According to DFT-r2SCAN, BaAuIn3 (I4mm, no. 107) has a unit-cell edge length a of 4.800 Å and a cell parameter along the c axis of 12.10 Å.
At the DFT-PBEsol level, magnesium titanate (MgTiO3) (P-1, no. 2) shows a volume of 14.2 A^3/atom. Measurements on MgTiO3 (R-3) find a volume of 10.25 Å³/atom (diffraction).
At the r2SCAN+rVV10 level, Cd3Zn2Se2Te3(100) surface (Imm2, no. 44) (4.3-Å-thick slab) shows an ionisation energy of 5.45 eV.
At the rev-vdW-DF2 level, the (010) surface of LaRuSi2 (P21/m) (8.2 Å film) shows a work function Φ of 3.85 eV.
According to PET-OMAD-S+D3(BJ) (machine-learned potential), SbAsTe3 (Pnma) (remark: without LO-TO splitting) has an ω_max(Γ) of 205 cm^-1.
At the DFT-r2SCAN level, a hafnium atom occupying a cobalt lattice site (HfCo) in L12 TaCo3 (1 out of 24) shows a density of states N(E) averaged over approximately E_F ± 0.4 eV of 0.795 states/eV per atom.
At the DFT-r2SCAN level, the (100) surface of Fe3RhPd2 (Cmmm) (5.7 Å film) shows a net spin moment of 1.91 μB/atom.
At the DFT-r2SCAN level, a neutral vacant phosphorus site (VP) (9-fold site) in MgMn6P4 (P-6m2, no. 187) (33-site supercell) shows a density of states N(E) averaged over approximately E_F ± 0.4 eV of 0.498 states/eV per atom, an electron spin polarization in an energy window around E_F of 0.86 %, a total spin magnetic moment of the cell of 45.29 μB and a largest single-site spin moment (m_max) of 2.815 μB.
At the r2SCAN+D3(BJ)+SOC level, YSc2Hf3N6(010) surface (C2/m, no. 12) (14.4-Å-thick slab) shows a density of states N(E) averaged over approximately E_F ± 0.2 eV of 0.325 states/eV per atom.
At the DFT-r2SCAN level, a neutral germanium-on-silicon antisite (GeSi) (next to 1 Ge, 1 Mo, 4 Si and 4 W) in WMo3Ge5Si3 (P4mm, no. 99) (48-atom supercell, elemental reference states) shows a defect formation enthalpy ΔH_f of 0.69 eV.
At the AM05 level, Lu2Cu2In (P4/mbm, no. 127) shows a density of states N(E) averaged over approximately E_F ± 0.2 eV of 0.717 states/eV per atom.
According to DFT-HSE06, LaBi2Sb2(001) surface (Cmcm, no. 63) (7.1-Å-thick slab) has a work function Φ of 3.95 eV.
According to DFT-PBEsol, Ta substituting for Mo in VMoO5 (P4/n) (1 in 4) has a substitutional energy of -2.61 eV.
At the PET-MAD-S 1.6 (machine-learned potential) level, ScAlInTe4 (Imma, no. 74) shows an enthalpy of formation of -0.77 eV atom⁻¹.
At the DFT-PBEsol level, a nickel atom occupying an iridium lattice site (NiIr) in SrCaIr2Si2 (P4mm, no. 99) (1 out of 8) shows a density of states N(E) averaged over approximately E_F ± 0.4 eV of 0.511 states/eV per atom.
According to HSE12s+SOC, BaCuBSe3(100) surface (C2/m, no. 12) (15.4-Å-thick slab) (remark: doubtful: the cells may differ in a second way, such as a distortion that only some of them made, so their differences needn't come from the stated change) has a CBM depth below vacuum of 3.14 eV.
According to r2SCAN+rVV10, Sc2CoSnO6 (R3, no. 146) has a largest single-site spin moment (m_max) of 2.625 μB.
At the DFT-PBEsol level, Ti2HfIr2CoGa2 (P-4m2, no. 115) shows a density of states N(E) averaged over approximately E_F ± 0.4 eV of 0.728 states/eV per atom.
At the DFT-HSE06 level, Y4RhNi(010) surface (C2/c, no. 15) (13.1-Å-thick slab) (remark: doubtful: it includes the strain energy of another functional's geometry) shows a surface energy γ of 0.84 J/m2.
At the WC level, CaCuPtO4 (Imma) shows a largest single-site spin moment (m_max) of 0.556 μB.
At the DFT-PBEsol level, a neutral Sn vacancy (10-fold site) in PdNi2Sn4 (R-3m) (28-atom cell) shows a density of states N(E) averaged over approximately E_F ± 0.4 eV of 0.410 states/eV per atom.
According to DFT-r2SCAN, CdSnBiSb (I212121, no. 24) has an enthalpy of formation of -0.02 eV atom⁻¹.
According to WC, PtAu(100) surface (Cmmm, no. 65) (5.6-Å-thick slab) (remark: doubtful: it includes the strain energy of another functional's geometry) has a surface energy γ of 2.05 J/m2.
According to LAK, lead polonide (PbPo) (Fm-3m, no. 225) has a calculated band gap of 0.58 eV.